Q: What does PBEsol+DMFT give for Cr3Cu in P63/mmc?
A: The calculated bandgap is 0.00 eV.

Task: estimate the RS-DDH result for BeCaO2 in I-42d.
Answer: calculated bandgap 7.61 eV

Task: estimate the HSE06@PBE result for monoclinic O₂Zr.
Answer: calculated bandgap 5.56 eV
Measurements on it find a band gap of 5.5 eV.

Q: What does r2SCAN give for tetragonal Cu₃TiZr₂ in P4/mmm, #123?
A: The calculated bandgap is 0.00 eV.